## perovskite CaMnO₃ (Pnma, No. 62)
LAK results
calculated LAK meta-GGA bandgap Eg: 1.63 eV
observed: optical gap = 1.55 eV (at room temperature, from the onset of optical conductivity)